When substitutional Se on the Sb site (SeSb) (site 3 of 5) in trigonal In2Ga4AsSb5 (P3m1) (on 1 of 15 sublattice sites) is calculated with BEEF-vdW, the calculated gap between the highest occupied and lowest unoccupied levels is 0.000 eV.

We ran r2SCANh on Sb substituting for S (site 1 of 3) in Cu3PS4 (Pmn21) (1 in 16) and found that its calculated gap between the highest occupied and lowest unoccupied levels is 0.613 eV, its total magnetization of the cell is 1 Bohr magnetons and its maximum site-projected spin moment is 0.202 Bohr magnetons.

When substitutional S on the Se site (SSe) (next to 1 Cd and 3 Hg) in trigonal Cd2Hg3ZnSe6 (P3m1) (on 1 of 24 sublattice sites) is calculated with vdW-DF2, the calculated gap between the highest occupied and lowest unoccupied levels is 0.000 eV.

We ran BEEF-vdW on rhombohedral Cd3Zn5Se4Te4 (R3m) and found that its calculated gap between the highest occupied and lowest unoccupied levels is 0.079 eV.

We ran vdW-DF2 on substitutional Cd on the Ti site (CdTi) (3-fold site) in Ti4AlN3 MAX phase (x_Cd = 3.12%) and found that its calculated gap between the highest occupied and lowest unoccupied levels is 0.000 eV.

When a neutral H interstitial defect (H_i) in wurtzite-stannite Cu2MnGeS4 (32-atom supercell) is calculated with DFT (LDA), the calculated gap between the highest occupied and lowest unoccupied levels is 0.146 eV.

When substitutional Mn on the Cd site (MnCd) in chalcopyrite cadmium tin diarsenide (on 1 of 8 sublattice sites) is calculated with HSEsol, the calculated gap between the highest occupied and lowest unoccupied levels is 0.111 eV, the total magnetization of the cell is 5 Bohr magnetons and the maximum site-projected spin moment is 4.472 Bohr magnetons.

When substitutional Rh on the Si site (RhSi) in cubic bismuth orthosilicate (Bi4Si3O12) (I-43d) (on 1 of 6 sublattice sites) is calculated with DFT-HSE06, the calculated gap between the highest occupied and lowest unoccupied levels is 2.317 eV, the total magnetization of the cell is 1 Bohr magnetons and the maximum site-projected spin moment is 0.594 Bohr magnetons.

When substitutional Rh on the W site (RhW) in tetragonal calcium wolframate (x_Rh = 25%) is calculated with DFT-HSE06, the calculated gap between the highest occupied and lowest unoccupied levels is 1.759 eV, the total magnetization of the cell is 1 Bohr magnetons and the maximum site-projected spin moment is 0.398 Bohr magnetons.

When trigonal SrCaCu2As2 (P-3m1) is calculated with DFT-r2SCAN, the calculated gap between the highest occupied and lowest unoccupied levels is 0.134 eV.

When cubic perovskite RbUO3 is calculated with DFT-HSE06, the calculated gap between the highest occupied and lowest unoccupied levels is 3.400 eV and the maximum site-projected spin moment is 0.879 Bohr magnetons. In the lab, it shows an ordered moment of 0.2 μB (for U, roughly, at a low temperature, by neutron diffraction, on a powder).

We ran PBEsol+SOC on substitutional Pd on the In site (PdIn) in 3R-copper indium oxide (on 1 of 7 sublattice sites) and found that its calculated gap between the highest occupied and lowest unoccupied levels is 0.000 eV.

We ran DFT-PBEsol on substitutional Fe on the Mn site (FeMn) in a sheet of Mn2NiO8 (on 1 of 6 sublattice sites) and found that its calculated gap between the highest occupied and lowest unoccupied levels is 0.064 eV.

We ran DFT-HSE06 on a neutral Zr antisite on the Rh site (ZrRh) in cubic ZrRhAs (F-43m) (24-atom supercell) (remark: doubtful: the moment doesn't fit the electron count, so bands are partly filled on this k-mesh) and found that its calculated gap between the highest occupied and lowest unoccupied levels is 0.000 eV, its total magnetization of the cell is 3.25 Bohr magnetons and its maximum site-projected spin moment is 0.850 Bohr magnetons.

When Br substituting for Se (next to 3 Ag and 1 Cr) in SrAgCrSe3 (P21/m) (16.7% Br) is calculated with DFT-PBEsol, the calculated gap between the highest occupied and lowest unoccupied levels is 0.000 eV.

We ran HSE06+D3(BJ) on As substituting for Si in SiCl2 (Pnma) (1 in 8) and found that its calculated gap between the highest occupied and lowest unoccupied levels is 0.000 eV.